{"compound": "Cs2KGaF6", "space_group": "Fm-3m, No. 225", "system": "temperature: 300", "method": "Boltzmann equation in PET-MAD, on a structure that the potential relaxed and DFT didn't", "mean lattice thermal conductivity at 300 K by the Boltzmann equation in a learned potential [W/(m K)]": 1.40, "lattice thermal conductivity in its best direction at 300 K by the Boltzmann equation in a learned potential [W/(m K)]": 1.40, "lattice thermal conductivity in its worst direction at 300 K by the Boltzmann equation in a learned potential [W/(m K)]": 1.40, "ratio of the best direction's lattice thermal conductivity to the worst's at 300 K by the Boltzmann equation in a learned potential": 1.00, "mean lattice thermal conductivity with one isotope of each element at 300 K by the Boltzmann equation in a learned potential [W/(m K)]": 1.41, "mean width of the phonons, as a share of their frequency, at 300 K by the Boltzmann equation in a learned potential [%]": 5.84}
{"compound": "CaGa2P2", "space_group": "R-3m", "system": "temperature: 300", "method": "Boltzmann equation in PET-MAD, on a structure that the potential relaxed and DFT didn't", "mean lattice thermal conductivity at 300 K by the Boltzmann equation in a learned potential [W/(m K)]": 9.70, "lattice thermal conductivity in its best direction at 300 K by the Boltzmann equation in a learned potential [W/(m K)]": 9.92, "lattice thermal conductivity in its worst direction at 300 K by the Boltzmann equation in a learned potential [W/(m K)]": 9.27, "ratio of the best direction's lattice thermal conductivity to the worst's at 300 K by the Boltzmann equation in a learned potential": 1.07, "mean lattice thermal conductivity with one isotope of each element at 300 K by the Boltzmann equation in a learned potential [W/(m K)]": 9.92, "mean width of the phonons, as a share of their frequency, at 300 K by the Boltzmann equation in a learned potential [%]": 1.00}
{"compound": "CuZnPt2O4", "space_group": "P2/m", "system": "temperature: 300", "method": "Boltzmann equation in PET-MAD, on a structure that the potential relaxed and DFT didn't", "mean lattice thermal conductivity at 300 K by the Boltzmann equation in a learned potential [W/(m K)]": 13.81, "lattice thermal conductivity in its best direction at 300 K by the Boltzmann equation in a learned potential [W/(m K)]": 15.95, "lattice thermal conductivity in its worst direction at 300 K by the Boltzmann equation in a learned potential [W/(m K)]": 10.14, "ratio of the best direction's lattice thermal conductivity to the worst's at 300 K by the Boltzmann equation in a learned potential": 1.57, "mean lattice thermal conductivity with one isotope of each element at 300 K by the Boltzmann equation in a learned potential [W/(m K)]": 14.00, "mean width of the phonons, as a share of their frequency, at 300 K by the Boltzmann equation in a learned potential [%]": 1.77}
{"compound": "cadmium iron oxide", "space_group": "Fd-3m, No. 227", "system": "temperature: 300, grain: 50", "method": "Boltzmann equation in PET-OMat, on a structure that the potential relaxed and DFT didn't", "mean lattice thermal conductivity at 300 K by the Boltzmann equation in a learned potential [W/(m K)]": 9.47, "lattice thermal conductivity in its best direction at 300 K by the Boltzmann equation in a learned potential [W/(m K)]": 9.47, "lattice thermal conductivity in its worst direction at 300 K by the Boltzmann equation in a learned potential [W/(m K)]": 9.47, "ratio of the best direction's lattice thermal conductivity to the worst's at 300 K by the Boltzmann equation in a learned potential": 1.00, "mean lattice thermal conductivity with one isotope of each element at 300 K by the Boltzmann equation in a learned potential [W/(m K)]": 9.57, "mean width of the phonons, as a share of their frequency, at 300 K by the Boltzmann equation in a learned potential [%]": 2.29}
{"compound": "Mg2InPS2", "space_group": "Imm2, No. 44", "system": "temperature: 300", "method": "Boltzmann equation in PET-MAD, on a structure that the potential relaxed and DFT didn't", "mean lattice thermal conductivity at 300 K by the Boltzmann equation in a learned potential [W/(m K)]": 15.58, "lattice thermal conductivity in its best direction at 300 K by the Boltzmann equation in a learned potential [W/(m K)]": 20.99, "lattice thermal conductivity in its worst direction at 300 K by the Boltzmann equation in a learned potential [W/(m K)]": 12.86, "ratio of the best direction's lattice thermal conductivity to the worst's at 300 K by the Boltzmann equation in a learned potential": 1.63, "mean lattice thermal conductivity with one isotope of each element at 300 K by the Boltzmann equation in a learned potential [W/(m K)]": 15.83, "mean width of the phonons, as a share of their frequency, at 300 K by the Boltzmann equation in a learned potential [%]": 0.70}
{"compound": "yttrium orthoborate", "space_group": "C2/c, No. 15", "system": "temperature: 300, grain: 20", "method": "Boltzmann equation in PET-MAD, on a structure that the potential relaxed and DFT didn't", "mean lattice thermal conductivity at 300 K by the Boltzmann equation in a learned potential [W/(m K)]": 6.38, "lattice thermal conductivity in its best direction at 300 K by the Boltzmann equation in a learned potential [W/(m K)]": 7.28, "lattice thermal conductivity in its worst direction at 300 K by the Boltzmann equation in a learned potential [W/(m K)]": 5.79, "ratio of the best direction's lattice thermal conductivity to the worst's at 300 K by the Boltzmann equation in a learned potential": 1.26, "mean lattice thermal conductivity with one isotope of each element at 300 K by the Boltzmann equation in a learned potential [W/(m K)]": 6.39, "mean width of the phonons, as a share of their frequency, at 300 K by the Boltzmann equation in a learned potential [%]": 1.72}
{"compound": "Zn2SbI", "space_group": "I-42d, No. 122", "system": "temperature: 300", "method": "Boltzmann equation in PET-MAD, on a structure that the potential relaxed and DFT didn't", "mean lattice thermal conductivity at 300 K by the Boltzmann equation in a learned potential [W/(m K)]": 0.97, "lattice thermal conductivity in its best direction at 300 K by the Boltzmann equation in a learned potential [W/(m K)]": 0.98, "lattice thermal conductivity in its worst direction at 300 K by the Boltzmann equation in a learned potential [W/(m K)]": 0.95, "ratio of the best direction's lattice thermal conductivity to the worst's at 300 K by the Boltzmann equation in a learned potential": 1.03, "mean lattice thermal conductivity with one isotope of each element at 300 K by the Boltzmann equation in a learned potential [W/(m K)]": 0.98, "mean width of the phonons, as a share of their frequency, at 300 K by the Boltzmann equation in a learned potential [%]": 5.80}
{"compound": "Au7InGa3Rh3O14", "space_group": "P63, No. 173", "system": "temperature: 300, grain: 50", "method": "Boltzmann equation in PET-MAD, on a structure that the potential relaxed and DFT didn't", "mean lattice thermal conductivity at 300 K by the Boltzmann equation in a learned potential [W/(m K)]": 12.82, "lattice thermal conductivity in its best direction at 300 K by the Boltzmann equation in a learned potential [W/(m K)]": 17.73, "lattice thermal conductivity in its worst direction at 300 K by the Boltzmann equation in a learned potential [W/(m K)]": 10.37, "ratio of the best direction's lattice thermal conductivity to the worst's at 300 K by the Boltzmann equation in a learned potential": 1.71, "mean lattice thermal conductivity with one isotope of each element at 300 K by the Boltzmann equation in a learned potential [W/(m K)]": 13.37, "mean width of the phonons, as a share of their frequency, at 300 K by the Boltzmann equation in a learned potential [%]": 1.11}
{"compound": "Mg3VO4", "space_group": "R-3m", "system": "temperature: 300", "method": "Boltzmann equation in PET-OMat, on a structure that the potential relaxed and DFT didn't", "mean lattice thermal conductivity at 300 K by the Boltzmann equation in a learned potential [W/(m K)]": 18.55, "lattice thermal conductivity in its best direction at 300 K by the Boltzmann equation in a learned potential [W/(m K)]": 20.93, "lattice thermal conductivity in its worst direction at 300 K by the Boltzmann equation in a learned potential [W/(m K)]": 13.79, "ratio of the best direction's lattice thermal conductivity to the worst's at 300 K by the Boltzmann equation in a learned potential": 1.52, "mean lattice thermal conductivity with one isotope of each element at 300 K by the Boltzmann equation in a learned potential [W/(m K)]": 19.52, "mean width of the phonons, as a share of their frequency, at 300 K by the Boltzmann equation in a learned potential [%]": 1.05}
{"compound": "La3AlTe6", "space_group": "Cmc21, No. 36", "system": "temperature: 300", "method": "Boltzmann equation in PET-MAD, on a structure that the potential relaxed and DFT didn't", "mean lattice thermal conductivity at 300 K by the Boltzmann equation in a learned potential [W/(m K)]": 1.47, "lattice thermal conductivity in its best direction at 300 K by the Boltzmann equation in a learned potential [W/(m K)]": 1.65, "lattice thermal conductivity in its worst direction at 300 K by the Boltzmann equation in a learned potential [W/(m K)]": 1.27, "ratio of the best direction's lattice thermal conductivity to the worst's at 300 K by the Boltzmann equation in a learned potential": 1.30, "mean lattice thermal conductivity with one isotope of each element at 300 K by the Boltzmann equation in a learned potential [W/(m K)]": 1.48, "mean width of the phonons, as a share of their frequency, at 300 K by the Boltzmann equation in a learned potential [%]": 1.19}
{"compound": "Cs2Rb2Mg3Br2Cl8", "space_group": "Cmce, No. 64", "system": "temperature: 300", "method": "Boltzmann equation in PET-MAD, on a structure that the potential relaxed and DFT didn't", "mean lattice thermal conductivity at 300 K by the Boltzmann equation in a learned potential [W/(m K)]": 0.42, "lattice thermal conductivity in its best direction at 300 K by the Boltzmann equation in a learned potential [W/(m K)]": 0.49, "lattice thermal conductivity in its worst direction at 300 K by the Boltzmann equation in a learned potential [W/(m K)]": 0.28, "ratio of the best direction's lattice thermal conductivity to the worst's at 300 K by the Boltzmann equation in a learned potential": 1.76, "mean lattice thermal conductivity with one isotope of each element at 300 K by the Boltzmann equation in a learned potential [W/(m K)]": 0.42, "mean width of the phonons, as a share of their frequency, at 300 K by the Boltzmann equation in a learned potential [%]": 7.22}
{"compound": "CsK2AsTe3", "space_group": "P213, No. 198", "system": "temperature: 300", "method": "Boltzmann equation in PET-MAD, on a structure that the potential relaxed and DFT didn't", "mean lattice thermal conductivity at 300 K by the Boltzmann equation in a learned potential [W/(m K)]": 0.27, "lattice thermal conductivity in its best direction at 300 K by the Boltzmann equation in a learned potential [W/(m K)]": 0.27, "lattice thermal conductivity in its worst direction at 300 K by the Boltzmann equation in a learned potential [W/(m K)]": 0.27, "ratio of the best direction's lattice thermal conductivity to the worst's at 300 K by the Boltzmann equation in a learned potential": 1.00, "mean lattice thermal conductivity with one isotope of each element at 300 K by the Boltzmann equation in a learned potential [W/(m K)]": 0.27, "mean width of the phonons, as a share of their frequency, at 300 K by the Boltzmann equation in a learned potential [%]": 4.61}
{"compound": "indium mononitride", "space_group": "F-43m, No. 216", "system": "temperature: 300, grain: 20", "method": "Boltzmann equation in PET-MAD, on a structure that the potential relaxed and DFT didn't", "mean lattice thermal conductivity at 300 K by the Boltzmann equation in a learned potential [W/(m K)]": 112.54, "lattice thermal conductivity in its best direction at 300 K by the Boltzmann equation in a learned potential [W/(m K)]": 112.54, "lattice thermal conductivity in its worst direction at 300 K by the Boltzmann equation in a learned potential [W/(m K)]": 112.54, "ratio of the best direction's lattice thermal conductivity to the worst's at 300 K by the Boltzmann equation in a learned potential": 1.00, "mean lattice thermal conductivity with one isotope of each element at 300 K by the Boltzmann equation in a learned potential [W/(m K)]": 113.63, "mean width of the phonons, as a share of their frequency, at 300 K by the Boltzmann equation in a learned potential [%]": 0.20, "experimental value": "InN (P63mc): thermal conductivity = 120 W/(m K) (295 K)"}
{"compound": "SrThAs2", "space_group": "Fd-3m, No. 227", "system": "temperature: 300, grain: 50", "method": "Boltzmann equation in PET-MAD, on a structure that the potential relaxed and DFT didn't", "mean lattice thermal conductivity at 300 K by the Boltzmann equation in a learned potential [W/(m K)]": 3.59, "lattice thermal conductivity in its best direction at 300 K by the Boltzmann equation in a learned potential [W/(m K)]": 3.59, "lattice thermal conductivity in its worst direction at 300 K by the Boltzmann equation in a learned potential [W/(m K)]": 3.59, "ratio of the best direction's lattice thermal conductivity to the worst's at 300 K by the Boltzmann equation in a learned potential": 1.00, "mean lattice thermal conductivity with one isotope of each element at 300 K by the Boltzmann equation in a learned potential [W/(m K)]": 3.61, "mean width of the phonons, as a share of their frequency, at 300 K by the Boltzmann equation in a learned potential [%]": 0.70}
{"compound": "Sn2Ge", "space_group": "P43212", "system": "temperature: 300", "method": "Boltzmann equation in PET-MAD, on a structure that the potential relaxed and DFT didn't", "mean lattice thermal conductivity at 300 K by the Boltzmann equation in a learned potential [W/(m K)]": 5.27, "lattice thermal conductivity in its best direction at 300 K by the Boltzmann equation in a learned potential [W/(m K)]": 5.92, "lattice thermal conductivity in its worst direction at 300 K by the Boltzmann equation in a learned potential [W/(m K)]": 3.99, "ratio of the best direction's lattice thermal conductivity to the worst's at 300 K by the Boltzmann equation in a learned potential": 1.48, "mean lattice thermal conductivity with one isotope of each element at 300 K by the Boltzmann equation in a learned potential [W/(m K)]": 5.35, "mean width of the phonons, as a share of their frequency, at 300 K by the Boltzmann equation in a learned potential [%]": 1.34}
{"compound": "MgVO2", "space_group": "R-3m, No. 166", "system": "temperature: 300", "method": "Boltzmann equation in PET-OMat, on a structure that the potential relaxed and DFT didn't", "mean lattice thermal conductivity at 300 K by the Boltzmann equation in a learned potential [W/(m K)]": 24.17, "lattice thermal conductivity in its best direction at 300 K by the Boltzmann equation in a learned potential [W/(m K)]": 26.13, "lattice thermal conductivity in its worst direction at 300 K by the Boltzmann equation in a learned potential [W/(m K)]": 20.25, "ratio of the best direction's lattice thermal conductivity to the worst's at 300 K by the Boltzmann equation in a learned potential": 1.29, "mean lattice thermal conductivity with one isotope of each element at 300 K by the Boltzmann equation in a learned potential [W/(m K)]": 25.36, "mean width of the phonons, as a share of their frequency, at 300 K by the Boltzmann equation in a learned potential [%]": 0.83}